Simulation summary

DFT-r2SCAN gives CoVGe [P4̄3m] a formation energy per atom of -0.1 eV per atom.
PBEsol+D3(BJ) predicts that PbCa₂Br₆ [P3̄1m] has a C13 of 16.40 GPa, a C33 of 30.25 GPa, a C44 of 11.02 GPa and a Voigt-Reuss-Hill Poisson ratio ν_VRH of 0.302.
DFT-r2SCAN gives ZnB₂O₄ [I4/m] a CBM effective mass of 0.63 m0.
DFT-r2SCAN predicts that 6H-ZnS (+1.5% uniaxial strain along [11-20]) has a volume per atom of 20 Å³/atom. As measured, unstrained ZnS (8-layer polytype, P63mc) has a volume of 19.71 Å³/atom (diffraction).
DFT-PBEsol gives MnFe5CoGe [Pm] a magnetic moment of 1.8 μB per atom.
DFT-PBEsol predicts that GaIrTiMg [F4̄3m] has a volume per atom of 15 Å³/atom.
PET-OMat-S (machine-learned potential) predicts that Zn₂Au₂Pd [R3̄m] (remark: without LO-TO splitting) has a highest optical phonon frequency at Γ of 173 cm⁻¹.
SevenNet-0 (machine-learned potential) gives AuIrTi₄ [P4/mmm] a C44 of 41.45 GPa, a Voigt-Reuss-Hill Poisson ratio ν_VRH of 0.400, a polycrystalline longitudinal sound velocity of 4.550 km/s, a transverse sound velocity v_t of the polycrystalline aggregate of 1.858 km/s and a Debye temperature Θ_D from the average sound velocity of 247.2 K.
DFT-r2SCAN gives NiPt₂Zr₃Si₃ [Imm2] a volume per atom of 18 Å³/atom.
DFT-HSE06 gives FrCs3H4O4 [Cm] a crystal density of 4.828 g cm⁻³ and a mean nearest-neighbour (NN) spacing of 1.658 angstrom.
r²SCAN+rVV10 predicts that PtSn₂VSe₈ [P3m1] (+1.6% uniaxial strain along [0001]) has a magnetic moment of 0.1 μB per atom.
DFT-r2SCAN gives PbAgNaSe₂ [P2/c] an a-axis lattice constant of 7.301 angstrom, a unit-cell parameter b of 4.923 angstrom, a c-axis length of 7.805 angstrom, a crystal density of 5.983 g cm⁻³, a mean nearest-neighbour (NN) spacing of 2.657 angstrom and a lattice angle β of the conventional cell of 101.0 degrees.
DFT-HSE06 predicts that Cd₂MgF₆ [P3̄1m] has a computed smallest direct gap of 6.299 eV.
MACE-MPA-0 (machine-learned potential) gives SiGeO4 [I-4] a G_H of 24.93 GPa, a Hill-averaged Young's modulus of 57.39 GPa, a C11 of 73.12 GPa, a C12 of -19.21 GPa, a C13 of 20.29 GPa and a C33 of 69.10 GPa.
DFT-PBEsol gives Zn₂Na₂SbAs [P4̄m2] (remark: without LO-TO splitting) a highest optical phonon frequency at Γ of 244 cm⁻¹.
DFT-r2SCAN gives Hf₉Mg₂CaP₃ [P3̄m1] a volume per atom of 23 Å³/atom.
DFT-PBEsol predicts that CdS [R3m] (+1.5% uniaxial strain along [1-100]) has an orientationally averaged effective hole mass (harmonic average) of 0.319 m0, a strain energy of 0.755 meV per atom and a uniaxial stress (+ tensile, − compressive) of 0.759 GPa. In experiments on unstrained CdS (wurtzite, zincblende), the hole mass is 0.8 m_e (300 K).
BEEF-vdW gives 1T-SiTe₂ (-1.5% uniaxial strain along [11-20]) a volume per atom of 29 Å³/atom.
WC predicts that V2CO [P63/mmc] (+3.6% shear strain between [0001] and [1-100]) has an electronic density of states near the Fermi level (within about 0.2 eV) of 0.613 states/eV per atom.
DFT (LDA) predicts that murdochite-type MnMg₆O₈ (-1% uniaxial strain along [001]) has a magnetic moment of 0.2 μB per atom.
DFT-PBEsol gives δ2-MoN (+5.4% shear strain between [11-20] and [1-100]) an electronic density of states near the Fermi level (within about 0.2 eV) of 0.480 states/eV per atom, an average electron speed at the Fermi level of 6.753 10⁵ m/s, a strain energy of 17.27 meV per atom and a τ of 10.64 GPa.
rVV10 gives C31H27NO [P1] (-1.2% biaxial strain in the (100) plane) an a-axis lattice constant of 7.194 angstrom, a unit-cell parameter b of 9.187 angstrom, a c-axis length of 18.03 angstrom, a crystal density of 1.312 g cm⁻³, a mean nearest-neighbour (NN) spacing of 1.142 angstrom and a min. N–1NN distance of 1.474 angstrom. Experiment gives C31H27NO (P1) a = 7.284, b = 9.462, c = 18.426 Å (single crystal, single-crystal X-ray diffraction, on the paper's own axes).
DFT-PBEsol predicts that SnCaSr₄S₆ [C2/m] has a formation energy per atom of -1.9 eV per atom.
AM05 predicts that PbSn₃O [Cmcm] has an electronic density of states near the Fermi level (within about 0.2 eV) of 0.428 states/eV per atom.
rVV10 predicts that C₅H₅NS₃ [P1̄] (remark: without LO-TO splitting) has a highest optical phonon frequency at Γ of 3097 cm⁻¹.
WC+SOC predicts that ZnSc₃ [Pm3̄m] has an electronic density of states near the Fermi level (within about 0.2 eV) of 1.484 states/eV per atom and an average electron speed at the Fermi level of 1.715 10⁵ m/s.
DFT-PBEsol gives Zn₆BeSe₇ [R3m] a CBM effective mass of 0.11 m0.
SevenNet-0 (machine-learned potential) predicts that La₅BaTe₈ [I4̄] (remark: without LO-TO splitting) has a highest optical phonon frequency at Γ of 102 cm⁻¹.
DFT-HSE06 gives VGe2 [P6222] a C33 of 398.4 GPa, a C44 of 120.7 GPa, a Voigt-Reuss-Hill Poisson ratio ν_VRH of 0.193, a polycrystalline longitudinal sound velocity of 6.503 km/s, a transverse sound velocity v_t of the polycrystalline aggregate of 4.013 km/s and a Debye temperature Θ_D from the average sound velocity of 544.5 K.
SevenNet-l3i5 (machine-learned potential) predicts that AuY₈ [P6̄2m] (remark: without LO-TO splitting) has a highest optical phonon frequency at Γ of 124 cm⁻¹.
r²SCAN+D3(BJ) predicts that InSH [Pm] (+1% uniaxial strain along [001]) has a CBM effective mass of 0.33 m0.
DFT-r2SCAN predicts that CuInS₂ [R3̄m] has a CBM effective mass of 0.37 m0. When CuInS2 (I-42d) is measured, the electron mass is 0.16 m_e.